First-principles data

Y3AuZn8 in #160 / r2SCAN / formation enthalpy: -0.37 eV/atom
Rb3Sb2OCl10 in I4/mmm / r2SCAN+rVV10 / calculated VBM–CBM gap: 0.00 eV
V4Zn in #139 / r2SCAN / mean Bader charge on vanadium atoms: 0.20 e / mean Bader charge on zinc atoms: -0.79 e
Li3V2(HPO4)2(PO4)2 in #1 / r2SCAN+U / effective DOS Nv (T = 300 K): 5.2e+20 cm⁻³ / energy separation to the next valence band of the same spin: 0.03 eV / energy separation between the spin-up and spin-down valence-band maxima: 1.67 eV
Y3Ni2Pd in #123 / r2SCAN / Im ε_inter at ħω = 0.5 eV: 15 / Im ε_inter at ħω = 0.75 eV: 7.7 / Im ε_inter at ħω = 1 eV: 13 / Im ε_inter at ħω = 1.25 eV: 15 / Im ε_inter at ħω = 1.5 eV: 14 / Im ε_inter at ħω = 2 eV: 9.6
GdPtBi in F-43m / r2SCAN+rVV10 / net magnetization: 0.00 μB/atom [expt.: saturation moment per atom 2.167 μB (single crystal, in a saturating field, 1.4 K, high-field magnetisation)]
MgTiSn(PO4)3 in #161 / r2SCAN+U / net magnetization: 0.06 μB/atom
Fe4Pd5Au in #123 / r2SCAN (remark: metallic, and in good metals electrons carry most of the heat) / K/G: 2.89 / longitudinal wave speed cL: 4.79 km/s / transverse elastic wave velocity vt: 2.33 km/s / average sound velocity: 2.62 km/s / Debye temperature: 321 K / κ_min: 0.89 W/m-K
Fe7O8 in #2 / r2SCAN+U / second-order elastic constant C24: 1.4 GPa / second-order elastic constant C25: 5.9 GPa / second-order elastic constant C26: -2.7 GPa / second-order elastic constant C34: 5.5 GPa / second-order elastic constant C35: 9.9 GPa / second-order elastic constant C36: -0.5 GPa
YNiGeSi in #63 / r2SCAN / incompressibility: 120 GPa
Ag2BiCl5 in C2/c / r2SCAN+rVV10 / EFG Vzz (Ag): 3.34 ×10²¹ V/m² / Ag-site field-gradient asymmetry parameter: 0.55 / EFG Vzz (Bi): 20.0 ×10²¹ V/m² / Bi-site field-gradient asymmetry parameter: 0.56 / magnitude of CQ(Bi): 204 MHz / highest nuclear quadrupole resonance frequency of bismuth: 33.1 MHz
Ca12Bi4PN3 in #229 / r2SCAN+rVV10 / mean Bader charge on calcium atoms: 1.38 e / mean Bader charge on bismuth atoms: -2.06 e / mean Bader charge on phosphorus atoms: -2.09 e / mean Bader charge on nitrogen atoms: -2.08 e